DFT results

According to DFT (r2SCAN), AgFe2SbTe4 in Aem2 (remark: not the ground state) has a magnetic moment of 0.91 μB/atom. According to hybrid DFT (HSE06), intermetallic MnNi5Al in P4/mmm (remark: not the ground state; doubtful: it relaxed to a cell whose proportions differ from the given one's by over 8%) has a calculated bandgap energy of 0.00 eV. According to DFT-PBEsol, MnAu2 in C2/m has a volume per atom of 16.0 Å³ per atom. At the DFT-PBEsol level, NaCl-type gallium telluride (at 6 GPa) shows a volume per atom of 22.4 Å³ per atom. When GaTe (C2/m) at ambient pressure is measured, the volume is 29.94 Å³/atom (diffraction). According to DFT (r2SCAN), L12 Fe3Ge has a near-Fermi-level density of states (DOS, window half-width ≈ 0.2 eV) of 0.395 states/eV per atom, an average vF of 5.297 10⁵ m/s, a spin polarization ratio near the Fermi energy of 7.28 % and a largest single-site spin moment (m_max) of 2.710 Bohr magnetons. As measured, Fe3Ge (Pm-3m) has an ordered moment of 2.2 μB (for Fe, magnetization and Mossbauer spectroscopy). According to hybrid DFT (HSE06), magnesiochromite (magnesium chromite) (remark: not the ground state) has a calculated bandgap energy of 4.13 eV. In the lab, MgCr2O4 (Fd-3m) shows an optical gap of 1.95 eV (nanostructure, diffuse reflectance). At the hybrid DFT (HSE06) level, the yttrium gallium lead silicide YGaPbSi in P4/mmm shows a lowest optical phonon frequency at Γ (imaginary shown as negative) of 37.88 cm-1. According to DFT (r2SCAN), Ca7In3O2 in Cmmm (at 1.5 GPa) has a volume per atom of 23.0 Å³ per atom. According to rev-vdW-DF2, Au2N2C2SO in Pm (remark: without LO-TO splitting) has a maximum zone-center phonon frequency (no LO-TO splitting) of 2224 cm-1. According to DFT-PBEsol, intermetallic FeCo7 in P-6m2 has a volume per atom of 10.5 Å³ per atom. At the DFT (r2SCAN) level, intermetallic Y3NiZn2Al3 in P-62m (-1% uniaxial strain along [0001]) shows an a-axis length of 7.022 Å, a lattice parameter c of 4.101 Å, a mass density of 5.093 g/cc, an average nearest-neighbor distance ⟨dNN⟩ of 2.718 Å, a shortest Zn nearest-neighbour distance of 2.791 Å and a first-shell Zn bond distance (max.) of 2.963 Å. According to SCAN, PbSnSeTe in P3m1 (remark: doubtful: it includes the strain energy of another functional's geometry) has an enthalpy of formation of -0.24 eV atom⁻¹. According to GW (G0W0 from HSE06), Ba4Zn2PNAs2 in Pm (remark: doubtful: the step to a band edge, which was taken from another method's bands, may not hold here) has a calculated bandgap energy of 1.32 eV. At the hybrid DFT (HSE06) level, ordered Hg0.6Zn0.4Te in R3m shows a calculated bandgap energy of 0.46 eV. At the DFT (r2SCAN) level, In3AlNAs3 in P3m1 shows a G_Hill of 31.01 GPa, an isotropic Young's modulus in the Voigt–Reuss–Hill (VRH) scheme of 81.17 GPa, a single-crystal elastic constant C11 of 110.6 GPa, a single-crystal elastic constant C12 of 52.17 GPa, a single-crystal elastic constant C13 of 42.42 GPa and a single-crystal elastic constant C33 of 142.9 GPa. At the DFT (r2SCAN) level, intermetallic Fe7Ni2 in P-3m1 shows a magnetic moment of 2.36 μB/atom.